compound  space group  case  functional  remark  result  lab value
ZrAuCuSn  F-43m  -  DFT (r2SCAN)  doubtful  ⟨vF⟩ 4.586 10⁵ m/s  -
SiGe  Fmmm, No. 69  at a pressure of 2 GPa  BEEF-vdW  without LO-TO splitting  highest-frequency Γ mode without LO–TO splitting 492 cm^-1  Si0.5Ge0.5 (diamond-type random alloy, Fd-3m): highest zone-centre phonon = 490 cm⁻¹ (film, 300 K, Raman scattering)